DFT results

Calculations on Ba2CuO3 (Immm, #71) with HSE06 yield a V/N of 17.0 Å³/atom.
With rVV10, we obtain for CuI (C2/m, #12) a V/N of 30.8 Å³/atom. Experiment gives CuI (F-43m) a volume of 29.08 Å³/atom (diffraction).
Calculations on Y3AuNiCuAl3 (P-6, #174) with PBEsol yield a V/N of 18.9 Å³/atom.
With HISS+SOC, we obtain for BaRh2GeAs (I4mm) a V/N of 21.2 Å³/atom.
With r2SCAN+rVV10, we obtain for MoCdInF6 (P312) (remark: doubtful: it relaxed to a cell whose proportions differ from the given one's by over 8%) a V/N of 17.4 Å³/atom.
With HSE06, we obtain for Cs2KMoCl6 (Fm-3m, #225) a V/N of 32.5 Å³/atom.
Calculations on tetragonal perovskite SrRuO3 (I4/mcm, #140) with mBEEF yield a V/N of 12.2 Å³/atom. As measured, SrRuO3 (Pnma) has a volume of 12.08 Å³/atom (diffraction).
Calculations on rhombohedral KNbO3 (ε_biax = -1% in the (11-20) plane) with PET-OMat-S (machine-learned potential) yield a V/N of 13.5 Å³/atom. As measured, unstrained KNbO3 (P4mm) has a volume of 12.98 Å³/atom (diffraction).
Calculations on Ca2La2O2S3 (C2/m, #12) with vdW-DF yield a V/N of 24.5 Å³/atom.
Calculations on AuAsTe4 (C2/m, #12) (under 4.5 GPa) with r²SCAN yield a V/N of 25.4 Å³/atom.
Calculations on SiGe3S8 (I-42m, #121) with LDA yield a V/N of 20.4 Å³/atom.
With MS-B86bl, we obtain for ZrMoNiSi3 (Amm2, #38) a V/N of 14.9 Å³/atom.
Calculations on Cd7S5Te2 (R3m, #160) with PBEsol yield a V/N of 27.2 Å³/atom.
With PET-OMAD-S (machine-learned potential), we obtain for HfPt2Ga (P63/mmc, #194) (ε_biax = -0.75% in the (11-20) plane) a V/N of 16.6 Å³/atom.
With Stillinger-Weber (force field), we obtain for Cd2HgZn3Te6 (P3m1, #156) a V/N of 31.0 Å³/atom.
Calculations on Sr2HfZr2O8 (C2/m, #12) with r²SCAN yield a V/N of 15.3 Å³/atom.
With PBEsol, we obtain for SrZnO2 (Cmcm, #63) a V/N of 13.6 Å³/atom. Experimentally, SrZnO2 (Pnma) has a volume of 13.90 Å³/atom (diffraction).
Calculations on Ta3RuCN3 (Pm, #6) with HSE06 yield a V/N of 10.8 Å³/atom.
Calculations on NaPbIrH6 (F-43m, #216) with r2SCAN+rVV10 yield a V/N of 11.2 Å³/atom.
With r2SCAN+SOC, we obtain for Nb5Ir (Cmmm, #65) a V/N of 17.2 Å³/atom.
With PBEsol, we obtain for SiSn (Pmna, #53) a V/N of 26.2 Å³/atom.
Calculations on cubic BaSnO3 (Pm-3m) with r2SCAN0 yield a V/N of 13.8 Å³/atom. In experiments on BaSnO3 (Pm-3m), the volume is 13.87 Å³/atom (diffraction).
With r²SCAN, we obtain for BaSr2Cd (I4/mmm, #139) a V/N of 46.9 Å³/atom.
Calculations on HfCuGe (P-6m2, #187) with r²SCAN yield a V/N of 15.8 Å³/atom.
Calculations on polar orthorhombic HfO2 (Pca21, #29) (ε_biax = +1% in the (100) plane) with PBEsol yield a V/N of 11.2 Å³/atom. When unstrained HfO2 (P21/c) is measured, the volume is 11.53 Å³/atom (diffraction).
With r²SCAN, we obtain for CaSO2 (Aea2) a V/N of 14.2 Å³/atom.
Calculations on L11 PtPd (R-3m, #166) with PBEsol yield a V/N of 14.7 Å³/atom.
Calculations on LaAgPt2Al2 (Cccm, #66) with PBEsol yield a V/N of 18.4 Å³/atom.
Calculations on Nb5WC3N3 (P3m1, #156) with r²SCAN yield a V/N of 10.8 Å³/atom.
With PBEsol, we obtain for Li4Sr3SnSiN6 (Cm, #8) a V/N of 13.2 Å³/atom.
With PET-OMat-S (machine-learned potential), we obtain for Zr3Pd (Pm-3n) a V/N of 20.7 Å³/atom.
With BEEF-vdW, we obtain for TaRu5Si4 (P4/mmm, #123) a V/N of 13.3 Å³/atom.